Simulation summary

Within PET-MAD-S 1.6 (machine-learned potential), LaPdAuSn2 [P4/nmm] (-0.75% uniaxial strain along [110]) is found to have a V/N of 23.3 Å³/atom. Within PET-OMAD-S (machine-learned potential), Sn2Ge2SeTe3 [I4/mmm] is found to have an elastic modulus C44 of 10.37 GPa, a Poisson's ratio (Voigt–Reuss–Hill average) of 0.295, a longitudinal sound speed in the polycrystalline material of 3.583 km/s, a shear sound speed (polycrystalline) of 1.930 km/s and a θD^el of 213.0 K. Within PBEsol+DMFT, ScMn3Au12 [P4/mmm] (remark: not the ground state) is found to have a max. long-lived d moment (PM state) of 3.881 μ_B and a largest unscreened (instantaneous) d-shell local moment of 3.949 μ_B. Within DFT-r2SCAN, Ni4Pd3In3 [P2/m] is found to have a DOS near EF (about ±0.2 eV) of 0.741 states/eV per atom, a G_Hill of 32.89 GPa, a Hill-averaged Young's modulus of 91.14 GPa, a Poisson's ratio (Voigt–Reuss–Hill average) of 0.386, a longitudinal sound speed in the polycrystalline material of 4.331 km/s and a shear sound speed (polycrystalline) of 1.868 km/s. Within DFT-r2SCAN, WTeO6 [P6/mmm] (+1.2% biaxial strain in the (11-20) plane) is found to have a strain energy Es of 5.723 meV per atom and a mean in-plane normal stress in the tension-positive convention of 5.480 GPa. C3H6S [P21/c] was studied in mTASK (remark: doubtful), where its electron effective mass equals 5.56 m₀. Au4NiGa [Cmmm] was studied in HSE12, where its DOS near EF (about ±0.2 eV) equals 0.266 states/eV per atom. Sn2ZrPbO6 [P4mm] (at 7.5 GPa) was studied in DFT-PBEsol, where its V/N equals 13.3 Å³/atom. C12H30I4N2 [C2/m] was studied in HLE17 (remark: doubtful), where its harmonic mean of the directional hole effective masses equals 3.659 m₀. Mn2PtPdNi2 [P4/mmm] (at 4 GPa) was studied in MS1, where its DOS near EF (about ±0.2 eV) equals 0.520 states/eV per atom, its DOS spin polarization near EF equals -32.53 % and its maximum atom-resolved spin moment equals 3.871 μ_B. Within M08-HX, HgZn5STe3Se2 [Pm] is found to have a computed minimum direct band gap of 3.685 eV. Within DFT (LDA), AgGaTe2 [I-42d] (remark: doubtful: the gap is so narrow that the bands may be crossed or inverted) is found to have a computed VBM–CBM gap of 0.13 eV. Experimentally, it has a band gap of 1.36 eV. PbGe3Te4 [R3m] (at 1 GPa) was studied in DFT-PBEsol, where its strong-absorption onset (α = 10 μm⁻¹) equals 0.910 eV, its reflectivity R(λ = 589 nm) equals 70.05 %, its n at 589 nm equals 4.347, its extinction coefficient at 589 nm equals 5.428, its n at 193 nm equals 1.141 and its extinction coefficient at 193 nm equals 1.903. CuInSi2O6 [R3] was studied in MACE-MPA-0 (machine-learned potential), where its lowest Γ-point phonon frequency excluding acoustic modes (imaginary reported as negative) equals 99.77 cm^-1. Hf2FeSi [Pmmn] was studied in DFT-r2SCAN, where its total magnetic moment per atom equals 0.32 μ_B/atom. Within DFT-r2SCAN, In4B3P6Sb [R3m] is found to have an E_form of 0.06 eV per atom. TiV2Ge2 [P4/mbm] was studied in TM, where its computed VBM–CBM gap equals 0.00 eV. C14H10Br2 [P21/c] (at 0.5 GPa) was studied in HSE06+D3, where its electron effective mass equals 2.50 m₀. double perovskite Sr2CoNbO6 [Fm-3m] was studied in PET-OMAD-S (machine-learned potential) (remark: without LO-TO splitting), where its highest phonon wavenumber at q = 0 (without LO–TO splitting) equals 791 cm^-1. Within DFT-PBEsol, CoGeO3 [R32] is found to have a shear sound speed (polycrystalline) of 3.758 km/s and a θD^el of 589.2 K. C6Cl4S4 [P21/c] was studied in GW (G0W0 from r2SCAN), where its computed minimum direct band gap equals 3.122 eV. Within DFT-r2SCAN, Ca2FeO3Cl [P4/nmm] (-2% biaxial strain in the (001) plane) is found to have a perpendicular strain ε⊥ along the (001) normal of 2.716 %. Zn2NiO3 [P-3m1] was studied in DFT-PBEsol, where its V/N equals 9.5 Å³/atom. Zr3Se2Te4 [P-3m1] (-1.5% biaxial strain in the (0001) plane) was studied in r2SCAN+D3(BJ), where its V/N equals 28.3 Å³/atom.